compound, symmetry, system, method, remark, cell volume per atom [Å3/atom], expt.
rhombohedral graphite (carbon), -, -, rev-vdW-DF2, -, 8.7, volume 8.74 Å³/atom (diffraction)
SrHf3O6, R32, -, MACE-MPA-0 (machine-learned potential), -, 13.0, -
Ti, Im-3m, -, PBEsol, -, 16.4, "volume 17.68 Å³/atom (298 K, diffraction)"
ordered GaP0.75As0.25, "Cm, #8", under uniaxial strain of +1.5% in the [010] direction, PBE, -, 21.7, -
K3PS2Se2, Fmm2, -, LDA, -, 26.5, -
GeMoSi, P-62m, at 3 GPa, PBEsol, -, 14.7, -
PbInLi2, "Fm-3m, #225", -, PBEsol, -, 20.1, -
SnTiPb2O6, "Pmm2, #25", -, r2SCAN, -, 13.2, -
MgAg2, Immm, -2.25% uniaxial strain along [001], EAM (force field), doubtful: it relaxed to a cell whose proportions differ from the given one's by over 8%, 18.5, -
CuAl, Pm-3m, -, PBE, -, 13.4, CuAl (C2/m): volume 14.03 Å³/atom (diffraction)
ordered HgS0.6Se0.4, "R3m, #160", (0001) plane strained biaxially by +1%, PBEsol, -, 27.1, -
Sn3Hg, "P63/mmc, #194", -, PBEsol, -, 25.5, -
AlGaN2, P3m1, -, r²SCAN+rVV10, -, 10.9, -
AlGa2In2N5, "C2221, #20", under uniaxial strain of -0.5% in the [010] direction, GFN1-xTB (tight binding), -, 14.3, -
CrWB2, Amm2, +2.4% biaxial strain in the (100) plane, PET-OMat-S (machine-learned potential), -, 9.8, -
Pb4SnSe5, I4/mmm, -3% biaxial strain in the (001) plane, PET-OMat-S (machine-learned potential), -, 28.1, -
θ-Ni2Si, P63/mmc, -, PW91, -, 11.0, volume 10.51 Å³/atom (diffraction)
InGaO3, Cm, -1.6% uniaxial strain along [001], PBEsol, -, 12.0, unstrained InGaO3 (P63/mmc): volume 11.42 Å³/atom (diffraction)
Al6AsSb5, "Cm, #8", -, PBEsol, -, 28.2, -
Fe2CoPt, Cmmm, -, MACE-MPA-0 (machine-learned potential), -, 13.0, -
SnZnO2, "P21/m, #11", -, LDA, -, 14.4, -
MoWS3Te, "P3m1, #156", (0001) plane strained biaxially by +2%, PET-OMat-S+D3(BJ) (machine-learned potential), -, 19.6, -
SnTiBa2O6, "P4/mmm, #123", (001) plane strained biaxially by +4.5%, rigid-ion Morse (force field), -, 14.2, -
MgCdSTe, R3m, +0.5% biaxial strain in the (11-20) plane, PBE, -, 29.6, -